Computed values

LaAu2Zn2 (I4/mmm), Mg substituting for Zn, 1 in 10
functional: r²SCAN
lattice constant a: 4.154 Å
lattice constant c: 12.19 Å
mean distance from the doped site to its 8 nearest neighbours: 2.813 Å
change in volume per atom: 0.838 %

ZrIrCoZn (#216), Pt dopant on an Ir site (Pt_Ir), on 1 of 8 sublattice sites
functional: r²SCAN
remark: doubtful: the cells may be in different spin or electronic states, so their differences needn't come from the stated change
lattice constant a: 6.214 Å
mean distance from the doped site to its 8 nearest neighbours: 2.710 Å
change in volume per atom: 2.012 %

YZr₃N₄ (#221), Ta dopant on a Zr site (Ta_Zr), on 1 of 12 sublattice sites
functional: r²SCAN
lattice constant a: 4.638 Å
mean distance from the doped site to its 6 nearest neighbours: 2.273 Å
change in volume per atom: -0.916 %

SrPt₅ (#191), Co dopant on a Pt site (Co_Pt) (6-fold site), on 1 of 30 sublattice sites
functional: r²SCAN
lattice constant a: 5.442 Å
lattice constant c: 4.351 Å
mean distance from the doped site to its 6 nearest neighbours: 2.637 Å
change in volume per atom: -0.436 %

Sr₂InNbO₆ (#14)
functional: HSE
lattice constant a: 5.719 Å
lattice constant b: 5.759 Å
lattice constant c: 9.909 Å
density: 5.962 g/cm³
mean distance to the nearest neighbour: 2.104 Å
β of the conventional cell: 125.2 °
experiment: a = 5.735, b = 5.742 Å (neutron powder diffraction, on the paper's own axes)

SrMgIrGe₂ (#119), Pb dopant on a Ge site (Pb_Ge), on 1 of 10 sublattice sites
functional: r²SCAN
lattice constant a: 4.274 Å
lattice constant c: 11.38 Å
mean distance from the doped site to its 5 nearest neighbours: 2.809 Å
change in volume per atom: 2.920 %

Cd₂Zn₅Te₇ (#1), Sb dopant on a Te site (Sb_Te) (site 7 of 7), on 1 of 14 sublattice sites
functional: r²SCAN
lattice constant a: 4.374 Å
lattice constant b: 7.627 Å
lattice constant c: 13.34 Å
mean distance from the doped site to its 4 nearest neighbours: 2.635 Å
change in volume per atom: -0.276 %

β-zirconium monosilicide, Cd dopant on a Zr site (Cd_Zr), 8.33% Cd substitution
functional: r²SCAN
lattice constant a: 3.795 Å
lattice constant b: 9.946 Å
lattice constant c: 3.762 Å
mean distance from the doped site to its 7 nearest neighbours: 2.898 Å
change in volume per atom: 0.721 %

CaRuBi₂O₈ (#10)
functional: r²SCAN
lattice constant a: 4.887 Å
lattice constant b: 6.762 Å
lattice constant c: 4.925 Å

B1 niobium carbide, P dopant on a C site (P_C), on 1 of 16 sublattice sites
functional: GGA-PBEsol
lattice constant a: 4.491 Å
mean distance from the doped site to its 6 nearest neighbours: 2.418 Å
change in volume per atom: 2.927 %

EuPd₅ (#65)
functional: GGA-PBEsol
lattice constant a: 5.285 Å
lattice constant b: 9.148 Å
lattice constant c: 4.385 Å
density: 10.72 g/cm³
mean distance to the nearest neighbour: 2.719 Å
mean distance from Eu to its 18 nearest neighbours: 3.305 Å

In7N6As (P1), S substituting for N (site 3 of 6), 1 in 12
functional: r²SCAN
lattice constant a: 3.704 Å
lattice constant b: 8.199 Å
lattice constant c: 9.022 Å
mean distance from the doped site to its 4 nearest neighbours: 2.543 Å
change in volume per atom: 4.245 %

LaTa₂N₄ (#63)
functional: r²SCAN
lattice constant a: 3.194 Å
lattice constant b: 10.32 Å
lattice constant c: 10.56 Å

Na₂PtSe₂ (#36), Li dopant on a Na site (Li_Na) (8-fold site), on 1 of 12 sublattice sites
functional: r²SCAN
lattice constant a: 3.706 Å
lattice constant b: 10.63 Å
lattice constant c: 11.37 Å
mean distance from the doped site to its 8 nearest neighbours: 3.059 Å
change in volume per atom: -0.604 %

ordered CoGe₀.₃₇₅Si₀.₆₂₅ (#146), Ni dopant on a Co site (Ni_Co) (site 3 of 4), on 1 of 16 sublattice sites
functional: r²SCAN
lattice constant a: 6.313 Å
lattice constant c: 15.42 Å
mean distance from the doped site to its 13 nearest neighbours: 2.556 Å
change in volume per atom: 0.223 %

Sr₂Ag (#12), Ba dopant on a Sr site (Ba_Sr) (3-fold site), on 1 of 24 sublattice sites
functional: r²SCAN
lattice constant a: 14.41 Å
lattice constant b: 4.366 Å
lattice constant c: 9.617 Å
mean distance from the doped site to its 3 nearest neighbours: 3.427 Å
change in volume per atom: 0.724 %

Mg₂FeTaO₆ (#146), Cl dopant on an O site (Cl_O) (site 1 of 2), 4.17% Cl substitution
functional: r²SCAN
remark: not the ground state
lattice constant a: 5.185 Å
lattice constant c: 14.11 Å
mean distance from the doped site to its 4 nearest neighbours: 2.379 Å
change in volume per atom: 3.796 %

GaAl₅P₃As₃ (#6)
functional: r²SCAN
lattice constant a: 6.822 Å
lattice constant b: 3.939 Å
lattice constant c: 9.648 Å

2H-molybdenum diselenide (#194), Au dopant on a Mo site (Au_Mo), 12.5% Au substitution
functional: r2SCAN+D3(BJ)
lattice constant a: 3.323 Å
lattice constant c: 13.03 Å
mean distance from the doped site to its 6 nearest neighbours: 2.662 Å
change in volume per atom: 1.904 %

MgYIn (#157)
functional: GGA-PBEsol
lattice constant a: 7.455 Å
lattice constant c: 4.613 Å

A15 V₃Sn, Rh dopant on a Sn site (Rh_Sn), 25% Rh substitution
functional: r²SCAN
lattice constant a: 4.887 Å
mean distance from the doped site to its 12 nearest neighbours: 2.680 Å
change in volume per atom: -2.892 %

ordered In₀.₅Al₀.₅Se (#160)
functional: GGA-PBEsol
lattice constant a: 3.713 Å
lattice constant c: 22.68 Å
density: 5.513 g/cm³
mean distance to the nearest neighbour: 2.721 Å
shortest distance between two atoms: 2.561 Å

Sr₂VN₃ (#15)
functional: HSE
lattice constant a: 5.696 Å
lattice constant b: 10.97 Å
lattice constant c: 12.26 Å
density: 4.651 g/cm³
mean distance to the nearest neighbour: 2.056 Å
β of the conventional cell: 90.56 °
experiment: a = 5.71, b = 10.952, c = 12.288 Å (powder X-ray diffraction, on the paper's own axes)

β-K2SO4-type barium orthosilicate, Se dopant on a Si site (Se_Si), on 1 of 4 sublattice sites
functional: r²SCAN
lattice constant a: 7.467 Å
lattice constant b: 5.952 Å
lattice constant c: 10.34 Å
mean distance from the doped site to its 4 nearest neighbours: 1.844 Å
change in volume per atom: 2.447 %